DFT results

Ga12P10Se2S in P21, no. 4 by HSE06 hybrid DFT -> calculated band gap 2.39 eV
monoclinic Ag2Mo2O7 in P21/c by r2SCAN meta-GGA -> calculated band gap 2.14 eV; vs observed: Ag2Mo2O7 (P-1): band gap = 2.63 eV (diffuse reflectance)
YRuSi in P4/nmm by r2SCAN meta-GGA -> calculated band gap 0.00 eV
Na2TiWO6 in R3, no. 146 by HSE06 hybrid DFT -> calculated band gap 5.38 eV
LiZrTeSe in P3m1, no. 156 by HSE06 hybrid DFT -> calculated band gap 0.00 eV
La4BiO4(SO4)(OH)S2 in Pc, no. 7 by HSE06 hybrid DFT -> calculated band gap 3.00 eV
InAl(BO3)2 in R-3, no. 148 by HSE06 hybrid DFT -> calculated band gap 6.04 eV
Ga4Al2O9 in C2/m, no. 12 by an optimally tuned hybrid with spin-orbit coupling -> calculated band gap 6.12 eV
Ba7(CN2)3F8 in C2/m, no. 12 by r2SCAN meta-GGA -> calculated band gap 4.11 eV
zeta-Nb4C3 by r2SCAN meta-GGA -> calculated band gap 0.00 eV
BaBeS2 in I-42d by r2SCAN meta-GGA -> calculated band gap 2.54 eV
KNaZnPb in P21/m, no. 11 by r2SCAN+rVV10 -> calculated band gap 0.07 eV